DFT results

[PET-MAD-S 1.6+D3(BJ) (machine-learned potential)] MoTeSe (space group R3m): volume = 22.7 Å^3/atom
[PBE] Co2FeSi (space group Fm-3m): volume = 11.1 Å^3/atom
[MACE-MPA-0 (machine-learned potential)] Ni4GeSi3 (space group Pm): volume = 12.5 Å^3/atom
[PET-MAD-S 1.6 (machine-learned potential)] TaPbS2 (space group P63/mmc): volume = 22.1 Å^3/atom
[PET-OMAD-S (machine-learned potential)] orthorhombic Si4Ti2VZr (space group Pmmm): volume = 14.6 Å^3/atom
[SevenNet-0 (machine-learned potential)] tetragonal BaHfO6PbSn (space group P4/mmm), 2 + 2 superlattice: volume = 14.5 Å^3/atom
[PBE] Au (space group I4/mmm): volume = 18.4 Å^3/atom [experimental value: Au (Fm-3m): volume = 16.96 Å³/atom (diffraction)]
[PET-OMat-S (machine-learned potential)] rhombohedral Cl6CsRbSn (space group R-3m), 2 + 2 superlattice: volume = 33.2 Å^3/atom